According to PET-OMat-S (machine-learned potential), orthorhombic AlGaSSe2 in Imm2, No. 44 has a volume of 28.5 Å³/atom.

According to r2SCAN+SOC, tetragonal Ca2MgAg4Ga3 in P-4m2, No. 115 has a volume of 21.1 Å³/atom.

According to r2SCAN+D3(BJ), hexagonal tin ditelluride (SnTe2) in P63mc, No. 186 (+3% uniaxial strain along [0001]) has a volume of 32.3 Å³/atom.

According to SevenNet-l3i5 (machine-learned potential), tetragonal MoRu2Ni in P4/mmm, No. 123 (+1.6% uniaxial strain along [100]) has a volume of 13.7 Å³/atom.

According to HSE, chalcopyrite ZnSiP2 in I-42d (-0.8% biaxial strain in the (110) plane) has a volume of 18.9 Å³/atom.

According to GGA-PBEsol, rhombohedral bismuth telluride (Bi2Te3) in R-3c, No. 167 has a volume of 37.3 Å³/atom. In the lab, Bi2Te3 (R-3m) shows a volume of 33.87 Å³/atom (diffraction).

According to GGA-PBEsol, tetragonal NaFeP in P4/nmm, No. 129 (at 1.5 GPa) has a volume of 15.3 Å³/atom.

According to GGA-PBEsol, ZnPb4S3Se2 in I4/mmm has a volume of 25.6 Å³/atom.

At the TPSS level, orthorhombic ordered Sn0.5Ge0.5O2 in Cmmm, No. 65 (-1.2% biaxial strain in the (100) plane) shows a volume of 10.7 Å³/atom.

According to SevenNet-0 (machine-learned potential), CuMnO2 in P-1 has a volume of 12.2 Å³/atom. Measurements on CuMnO2 (C2/m) find a volume of 11.38 Å³/atom (diffraction).

According to r²SCAN, monoclinic C13H11Br2N2Sb in Cm, No. 8 (+1.6% biaxial strain in the (001) plane) has a volume of 13.3 Å³/atom. When unstrained C13H11Br2N2Sb (Cm) is measured, the volume is 12.23 Å³/atom (120 K, diffraction).

According to PET-MAD-S 1.6+D3(BJ) (machine-learned potential), La6UO12 in R-3 (+1% biaxial strain in the (0001) plane) has a volume of 16.5 Å³/atom. Measurements on unstrained La6UO12 (R-3) find a volume of 16.62 Å³/atom (diffraction).